Calculated properties

[CHGNet 0.3.0+D3(BJ) (machine-learned potential)] K2SnAs2 (space group Ibam), +1.6% uniaxial strain along [010]: volume = 31.5 Å3/atom
[PBEsol+SOC] EuPd3B (space group Pm-3m): magnetic moment = 1.33 μB/atom
[DFT (PBEsol)] IrPTe (space group P2₁/c): E_f = -0.55 eV/atom
[rev-vdW-DF2] CaLaY₂Te₄ (space group P2/m): volume = 31.0 Å3/atom
[PET-OMat-S (machine-learned potential)] GeSnC (space group F222): volume = 18.9 Å3/atom
[SevenNet-0 (machine-learned potential)] WMo₂Ru₃ (space group P6̄m2): volume = 15.0 Å3/atom
[rev-vdW-DF2] Ti₂Pt₃S₃Se₇ (space group P3m1), at 2 GPa: volume = 19.7 Å3/atom
[DFT (PBEsol)] KLuO₂ (space group R3̄m): volume = 15.1 Å3/atom
[DFT (PBEsol)] YFeIrSi2 (space group I-4m2), +1% biaxial strain in the (001) plane: volume = 15.6 Å3/atom
[HISS] CdMn₃Se₂Te₂ (space group R3m), at 2 GPa (remark: not the ground state): maximum site-projected spin moment = 4.621 μB
[HSEsol] Cu₂Te₃ (space group R3̄m): calculated band gap Eg = 0.00 eV
[SevenNet-l3i5 (machine-learned potential)] tetragonal LaVO4 (space group I41/amd): volume = 15.6 Å3/atom [experimental value: LaVO4 (P21/c): volume 13.91 Å³/atom (diffraction)]
[DFT (PBEsol)] Hf₄Se₃S (space group C2) (remark: without LO-TO splitting): top zone-centre optical mode = 317 cm^-1
[r2SCAN-L] GeH₃BCl₅PSn (space group P2₁/m), at 1 GPa: calculated band gap Eg = 2.13 eV
[DFT (PBEsol)] Ti4Ru3Cu (space group C2/m): density of states within about 0.4 eV of the Fermi energy = 0.598 states/eV per atom, ΔE vs. Pmmm order = 0.360 meV atom⁻¹
[rev-vdW-DF2] W₄S₃Se₅ (space group Pm), -0.8% biaxial strain in the (001) plane: calculated direct gap Eg,dir = 1.159 eV
[DFT (PBEsol)] rhombohedral cadmium metatitanate: volume = 11.8 Å3/atom [experimental value: volume 11.85 Å³/atom (diffraction)]
[PET-OMat-S (machine-learned potential)] RuIr₃Ni₄Ge₄ (space group P3m1) (remark: without LO-TO splitting): top zone-centre optical mode = 282 cm^-1
[DFT (PBEsol)] Mg₂Ge₂P₃As (space group C2): volume = 22.6 Å3/atom
[Stillinger-Weber (force field)] Hg2Zn2Se3Te (space group C2): lowest zone-centre optic mode frequency (negative when imaginary) = 69.23 cm^-1
[DFT (PBEsol)] CoAgCu₅ (space group R3m): a-axis lattice constant = 2.583 Å, unit-cell parameter c = 43.87 Å, theoretical density = 9.520 g/cm^3, mean NN distance = 2.512 Å
[DFT (PBEsol)] HfNi₇ (space group P6̄m2), +2.4% shear strain between [1-100] and [0001]: magnetic moment = 0.15 μB/atom
[DFT (r2SCAN)] In4Al2N3As3 (space group P3m1): density of states within about 0.4 eV of the Fermi energy = 0.107 states/eV per atom
[rVV10] Zr2I5Br (space group Amm2): volume = 37.0 Å3/atom
[HSE06+D3] SnCl3Br (space group Pmn21), at 1 GPa: a-axis lattice constant = 7.620 Å, lattice parameter b = 6.635 Å, unit-cell parameter c = 6.261 Å, theoretical density = 3.200 g/cm^3, mean NN distance = 2.317 Å, shortest Cl–neighbor distance in the first coordination shell = 2.291 Å
[mBJ] H₄MnO₂Cl₂ (space group C2/m), +3% uniaxial strain along [001] (remark: not the ground state): magnetic moment = 0.56 μB/atom
[PET-OMat-S (machine-learned potential)] Na2PdS2 (space group Cmc21) (remark: without LO-TO splitting): top zone-centre optical mode = 319 cm^-1
[DFT (r2SCAN)] scandium polonide (ScPo) (space group P6₃/mmc): volume = 28.1 Å3/atom [experimental value: volume 26.50 Å³/atom (diffraction)]
[DFT (PBEsol)] weberite-type Gd₃NbO₇ (space group C222₁), at 5 GPa: volume = 13.1 Å3/atom
[DFT (r2SCAN)] FeTi₂Si₂ (space group P4/mbm), on the lattice of FeTi2Ge2: magnetic moment = 0.41 μB/atom
[rigid-ion Morse (force field)] BaMg₂Si₂O₇ (space group C2/c), +1.5% biaxial strain in the (001) plane: lowest zone-centre optic mode frequency (negative when imaginary) = 52.46 cm^-1
[DFT (r2SCAN)] ScGaAl2O6 (space group P-3m1), +1.5% uniaxial strain along [0001]: strain averaged over the two transverse directions = -0.362 %